With DFT-r2SCAN, we obtain for fluorite-type SrCl2 [Fm-3m] (on the r2SCAN+rVV10 structure) (remark: of the electrons alone, at long wavelengths) a refractive index of 1.67 and an optical birefringence of 0.000. When it is measured, the refractive index is 1.6. With DFT-PBE, we obtain for A15 triniobium aluminide [Pm-3n, cubic] a formation energy of -0.19 eV per atom. Measurements on it find a formation enthalpy of -77 kJ/mol (powder, 298 K, Knudsen effusion vapour pressure). With DFT-PBEsol, we obtain for Bi2I4O13 [P2_12_12_1, orthorhombic] a lattice parameter a of 5.675 Å, a b of 12.278 Å and a c-axis lattice parameter of 16.834 Å. In experiments on it, a = 5.683, b = 12.394, c = 16.849 Å (163 K, diffraction, on the paper's own axes). Calculations on rock salt ytterbium monosulfide [Fm-3m, cubic] with SCAN (remark: the same as without the splitting, since it is a metal in SCAN) yield a highest vibrational frequency at Γ including longitudinal-transverse optical splitting of 232 cm^-1. Measurements on YbS (Fm-3m) find a zone-centre LO phonon of 272 cm⁻¹ (IR). With HSEsol, we obtain for YAuGe [P63mc] a lattice parameter a of 4.404 Å and a c-axis lattice parameter of 7.221 Å. Experimentally, it has a = 4.406, c = 7.301 Å (single crystal, 295 K, single-crystal X-ray diffraction). With PBE+D3, we obtain for palladium cobaltate delafossite a lattice parameter a of 2.836 Å and a c-axis lattice parameter of 17.769 Å. As measured, it has a = 2.83, c = 17.73 Å (3R delafossite, 300 K). Calculations on rock salt zirconium nitride [Fm-3m, cubic] with DFT-r2SCAN yield a compression modulus of 264 GPa. In experiments on it, the bulk modulus is 248 GPa. Calculations on BaO5Sm2Zn [Pnma, orthorhombic] with RPBE yield a high-frequency dielectric constant ε∞ of 4.60. Calculations on KVO3 [Pbcm] with DFT-HSE06 yield a computed lowest direct bandgap of 4.82 eV. When it is measured, the band gap is 3.1 eV (powder, 295 K, diffuse reflectance). Calculations on CoB [Pnma] with BEEF-vdW yield a formation energy of -0.34 eV per atom. With revPBE, we obtain for Ge3La5 [P6_3/mcm, hexagonal] a V/N of 31.3 Å³/atom. With HSEsol, we obtain for blue bronze K3Mo10O30 a Debye temp. of 382 K. As measured, K0.30MoO3 (alloy, C2/m) has a Debye temperature of 320 K (calorimetric, low-temperature specific heat).